Computed values

MS-PBEl gives Cr₇Ge in Pm3̄, No. 200 a mean atomic volume of 11.5 Å^3/atom.
PET-OMat-S (machine-learned potential) gives TiCo₂CuAl₂ in Amm2, No. 38 a mean atomic volume of 12.7 Å^3/atom.
HSE06 hybrid DFT gives body-centered cubic vanadium metal (+2.25% uniaxial deformation along [111]) a mean atomic volume of 13.0 Å^3/atom. When unstrained V (Im-3m) is measured, the volume is 13.85 Å³/atom (diffraction).
DFT-LDA gives MgTiFe₄ in F4̄3m, No. 216 (-0.5% uniaxial deformation along [111]) a mean atomic volume of 11.8 Å^3/atom.